Computed values

With PBE, we obtain for CoNiSi [F4̄3m, No. 216] a net moment of 0.5 μB per atom.

Calculations on Nb₃VO₈ [Cmmm, No. 65] (uniaxially strained by -3% along [010]) with r2SCAN (remark: not the ground state) yield a net moment of 0.3 μB per atom.

Calculations on ordered Sn₀.₅Si₀.₅O₂ [C2, No. 5] (under an applied pressure of 1.5 GPa) with PBEsol+D3(BJ) yield a computed band gap of 2.9 eV.

Calculations on ordered W₀.₇₅Mo₀.₂₅S₂ [Pmm2, No. 25] (biaxially strained by -3.6% in the (010) plane, cell otherwise fixed) with PBE+D3(BJ) yield a computed smallest direct gap of 1.123 eV. When W0.75Mo0.25S2 (alloy, P63/mmc) is measured, the band gap is 2.27 eV (1 layer, 300 K, scanning tunnelling spectroscopy).